DFT results

We ran HSEsol on the (010) surface of PbSbO2I (space group P21/m) (10.6 Å film) and found that its calculated lowest direct bandgap is 3.282 eV. In experiments on bulk PbSbO2I (alloy, I4/mmm), the band gap is 2.48 eV (UV/Vis diffuse reflectance).
We ran GW (G0W0 from r2SCAN) on the (10-10) surface of Cs2CaCdI6 (space group P-3m1) (7.1 Å film) and found that its calculated lowest direct bandgap is 5.520 eV.
We ran N12-SX on the (11-20) surface of MgBe2Zn2S5 (space group R3m) (5.5 Å film) and found that its calculated lowest direct bandgap is 3.684 eV.
When a chalcopyrite BeGeN₂(110) slab (thickness t = 4.4 Å) is calculated with DFT-LDA, the calculated lowest direct bandgap is 0.936 eV. Experiment gives bulk BeGeN2 (Pmc21) a band gap of 4.9 eV (powder, diffuse reflectance).
We ran HSE12+SOC on BaSO4 (space group Pnma) and found that its calculated lowest direct bandgap is 8.672 eV.
When a monoclinic F4 Hg1 Na2(001) slab (space group C2/m, #12) (thickness t = 15.3 Å) is calculated with HSEsol, the calculated lowest direct bandgap is 4.277 eV.
When the (11-20) surface of NaYTl2Cl6 (space group R-3) (15.0 Å film) is calculated with HISS, the calculated lowest direct bandgap is 5.149 eV.
We ran HISS on a freestanding sheet of orthorhombic P1 Pd1 S1 (space group Pbcn, #60) (1 monolayer) and found that its calculated lowest direct bandgap is 2.861 eV. When bulk P1 Pd1 S1 (Pbcn) is measured, the optical gap is 1.38 eV (single crystal, 298 K, optical transmission).
We ran HSE12 on a rhombohedral Bi1 K1 S1 Te1(11-20) slab (space group R3m, #160) (thickness t = 4.3 Å) and found that its calculated lowest direct bandgap is 2.989 eV.
We ran DFT (PBEsol) on monoclinic O7 Sr2 V2 (space group C2/m, #12) and found that its calculated lowest direct bandgap is 3.473 eV. Experimentally, O7 Sr2 V2 (P-1) has a band gap of 2.97 eV (powder, UV-visible absorption edge).
When an orthorhombic Cd4 Hg1 S5(100) slab (space group Imm2, #44) (thickness t = 8.3 Å) is calculated with HSE06 hybrid DFT, the calculated lowest direct bandgap is 2.389 eV.
When a sheet of TiMoS4 (space group Cm) (2 layers) is calculated with HSE06+D3(BJ), the calculated lowest direct bandgap is 0.382 eV.
We ran DFT-LDA on a rhombohedral Mg1 S2(11-20) slab (space group R-3m, #166) (thickness t = 3.9 Å) and found that its calculated lowest direct bandgap is 1.741 eV.
We ran DFT (PBEsol) on a rhombohedral Al1 As4 Ga4 Sb1(11-20) slab (space group R3m, #160) (thickness t = 4.1 Å) and found that its calculated lowest direct bandgap is 1.636 eV.
When the (100) surface of In3AsSSe2 (space group Pmn21) (8.2 Å film) is calculated with r2SCAN+D3(BJ)-ATM, the calculated lowest direct bandgap is 1.450 eV.
When the (010) surface of Ge5S2SeTe2 (space group Cm) (4.0 Å film) is calculated with HSE06 hybrid DFT, the calculated lowest direct bandgap is 1.585 eV.